According to DFT-HSE06, ordered Sn0.5Si0.5O2 [P222_1, #17] has a cell length a of 5.312 Å, a lattice parameter b of 8.221 Å, a lattice parameter c of 5.058 Å, a crystal density of 3.170 g/cm^3 and an average nearest-neighbor distance of 1.721 Å.
According to DFT-r2SCAN, B3N2As [I-4m2, #119] (under 2.5 GPa) has a cell length a of 2.836 Å, a lattice parameter c of 12.11 Å, a crystal density of 4.615 g/cm^3, an average nearest-neighbor distance of 1.701 Å, a shortest bond length from B to its first coordination sphere of 1.651 Å and a maximum first-shell B–neighbour separation r_max of 1.653 Å.
At the DFT-r2SCAN level, omega-titanium (under uniaxial strain of +1.5% in the [0001] direction) shows a cell length a of 4.556 Å, a lattice parameter c of 2.867 Å, a crystal density of 4.627 g/cm^3, an average nearest-neighbor distance of 2.709 Å, a shortest bond length from Ti to its first coordination sphere of 2.630 Å and a maximum first-shell Ti–neighbour separation r_max of 2.995 Å. When unstrained Ti (α, hexagonal, P63/mmc) is measured, the density is 4.5 g/cm³. When unstrained Ti (ω, P6/mmm) is measured, a = 4.625, c = 2.813 Å.
According to DFT-HSE06, orthorhombic tridymite (SiO2) [C2221] (-1% uniaxial strain along [001]) has a cell length a of 5.008 Å, a lattice parameter b of 8.883 Å, a lattice parameter c of 8.264 Å, a crystal density of 2.171 g/cm^3, an average nearest-neighbor distance of 1.605 Å and a shortest bond length from O to its first coordination sphere of 1.600 Å. Measurements on SiO2 (C2221) find a = 5.034, b = 8.755, c = 8.212 Å (diffraction, on the paper's own axes). Measurements on unstrained SiO2 (α-tridymite, C2221) find a density of 2.26 g/cm³ (natural mineral).
According to DFT-r2SCAN, SnZrS2Se2 [Imm2, #44] has a cell length a of 7.524 Å, a lattice parameter b of 7.537 Å, a lattice parameter c of 10.84 Å, a crystal density of 4.669 g/cm^3 and an average nearest-neighbor distance of 2.604 Å.
According to DFT-r2SCAN, In3GaAs3Sb [Pmm2] has a cell length a of 4.314 Å, a lattice parameter b of 8.667 Å, a lattice parameter c of 6.097 Å, a crystal density of 5.541 g/cm^3 and an average nearest-neighbor distance of 2.590 Å.
According to rVV10, Hf3S4Te2 [C2/m, #12] has a cell length a of 15.21 Å, a lattice parameter b of 3.739 Å, a lattice parameter c of 8.906 Å, a crystal density of 6.321 g/cm^3, an average nearest-neighbor distance of 2.617 Å and a conventional-cell β of 107.6 deg.
According to DFT-r2SCAN, sulvanite-type copper vanadium telluride [P-43m, #215] has a cell length a of 5.907 Å, a crystal density of 6.059 g/cm^3 and an average nearest-neighbor distance of 2.559 Å. In the lab, Cu3VTe4 (P-43m) shows a = 5.859 Å (powder).
At the DFT-r2SCAN level, Pb3S2Se [P4/mmm, #123] shows a cell length a of 4.276 Å, a lattice parameter c of 18.13 Å, a crystal density of 7.661 g/cm^3 and an average nearest-neighbor distance of 2.997 Å.
According to DFT-r2SCAN, the rubidium lithium titanium fluoride RbLiTiF6 [P312, #149] has a cell length a of 5.218 Å, a lattice parameter c of 6.059 Å, a crystal density of 2.955 g/cm^3 and an average nearest-neighbor distance of 1.994 Å.
At the r2SCAN+rVV10 level, ottemannite ditin trisulfide shows a cell length a of 8.971 Å, a lattice parameter b of 3.760 Å, a lattice parameter c of 14.08 Å, a crystal density of 4.667 g/cm^3, an average nearest-neighbor distance of 2.558 Å and a shortest bond length from Sn to its first coordination sphere of 2.509 Å. In experiments on Sn2S3 (Pnma), a = 8.864, b = 3.747, c = 14.02 Å (diffraction, on the paper's own axes) and the density is 4.806 g/cm³ (ottemannite, calculated from X-ray cell).
At the DFT-HSE06 level, the rhodium gallium sulfide RhGaS [Pmn2_1, #31] (under uniaxial strain of -2% in the [010] direction) shows a cell length a of 2.928 Å, a lattice parameter b of 5.287 Å, a lattice parameter c of 6.190 Å, a crystal density of 7.093 g/cm^3, an average nearest-neighbor distance of 2.315 Å and a shortest bond length from S to its first coordination sphere of 2.263 Å.
According to DFT-r2SCAN, ordered Ca2SiSe3.5S0.5 [Pm, #6] ((100) biaxial strain, ε = +0.8%) has a cell length a of 6.182 Å, a lattice parameter b of 9.994 Å, a lattice parameter c of 6.286 Å, a crystal density of 3.673 g/cm^3, an average nearest-neighbor distance of 2.417 Å and a shortest bond length from Se to its first coordination sphere of 2.268 Å.
At the DFT-r2SCAN level, SrCaMgAsSb [Cmc21] shows a cell length a of 4.498 Å, a lattice parameter b of 17.17 Å, a lattice parameter c of 7.669 Å, a crystal density of 3.911 g/cm^3 and an average nearest-neighbor distance of 2.863 Å.
At the DFT-r2SCAN level, the magnesium zinc oxide MgZn2O3 [Pmm2, #25] shows a cell length a of 3.232 Å, a lattice parameter b of 9.681 Å, a lattice parameter c of 4.526 Å, a crystal density of 4.763 g/cm^3 and an average nearest-neighbor distance of 1.967 Å.
According to DFT-r2SCAN, lithium niobate-type zinc metagermanate (under uniaxial strain of -2% in the [11-20] direction) has a cell length a of 5.019 Å, a lattice parameter c of 13.12 Å, a crystal density of 6.567 g/cm^3, an average nearest-neighbor distance of 1.881 Å, a shortest bond length from Ge to its first coordination sphere of 1.852 Å and a maximum first-shell Ge–neighbour separation r_max of 1.967 Å.